DFT-r2SCAN gives CaVAsO₆ (Cm) (+0.5% isotropic strain within the (001) plane) a lattice parameter a of 10.40 angstrom, a b lattice parameter of 3.728 angstrom, a cell parameter along the c axis of 6.869 angstrom, a density of 3.362 g cm⁻³, an average nearest-neighbor distance ⟨d_NN⟩ of 1.765 angstrom and a minimum distance from O to its nearest neighbors of 1.624 angstrom.

Stillinger-Weber (force field) predicts that Zn₃CdS₂SeTe (Cm) (+0.5% isotropic strain within the (001) plane) has a strain energy per atom of 0.491 meV atom⁻¹ and an average in-plane stress (σ_xx + σ_yy)/2 (tensile > 0) of 0.651 GPa.

When FeSi (P213) is measured, the shear modulus is 116.5 GPa (ultrasonic interferometry with synchrotron X-rays), the Young's modulus is 310 GPa, the C11 is 346.3 GPa (single crystal, 6.5 K, ultrasonic pulse-echo), the C12 is 112.9 GPa (single crystal, 292.8 K, ultrasonic pulse-echo) and the C44 is 125.2 GPa (single crystal, 300 K). MACE-MPA-0 (machine-learned potential) gives ε-FeSi (P213) a G_VRH of 127.0 GPa, a polycrystalline Young's modulus (Hill) of 310.2 GPa, an elastic tensor component C11 of 360.4 GPa, an elastic tensor component C12 of 98.19 GPa, an elastic tensor component C44 of 124.3 GPa and a Poisson's ratio (Voigt–Reuss–Hill average) of 0.221.

PET-OMat-S (machine-learned potential) predicts that SrCaRu2O6 (Fm-3m) has a compression modulus of 154 GPa.

DFT (LDA) gives rock-salt ZrN (Fm-3m) a near-Fermi-level density of states (DOS, window half-width ≈ 0.2 eV) of 0.315 states/eV per atom and an avg. Fermi velocity v_F of 10.61 10⁵ m/s.

DFT (LDA) gives ZnSc₂SiO₆ (I4/m) a density of 4.965 g cm⁻³, an average nearest-neighbor distance ⟨d_NN⟩ of 1.835 angstrom, a lattice parameter a of 5.118 angstrom, a cell parameter along the c axis of 7.135 angstrom and a mean bond length between the Sc site and its 4 nearest neighbours of 2.157 angstrom.

rev-vdW-DF2 predicts that NbMoS₂Se₂ (P6̄m2) (+3% isotropic strain within the (0001) plane) has a lattice parameter a of 3.413 angstrom, a cell parameter along the c axis of 12.32 angstrom, a density of 5.490 g cm⁻³, an average nearest-neighbor distance ⟨d_NN⟩ of 2.530 angstrom, a minimum distance from Nb to its nearest neighbors of 2.498 angstrom and a maximum first-shell Nb–neighbour separation r_max of 2.498 angstrom.

Experimentally, S (Fddd) has a band gap of 2.65 eV (298 K). DFT-HSE06 predicts that S (P3₁21) has a calculated band gap of 3.52 eV.